Simulation summary

According to DFT-r2SCAN, Ca3Al2Si3O12 (#230) has a lattice constant a of 11.846 Å. As measured, Ca3Al2Si3O12 (Ia-3d) has a = 11.851 Å (garnet, 298 K, X-ray diffraction).
According to MS2, double perovskite Ba2MgWO6 has a lattice constant a of 8.088 Å. Measurements on it find a = 8.099 Å (powder X-ray diffraction).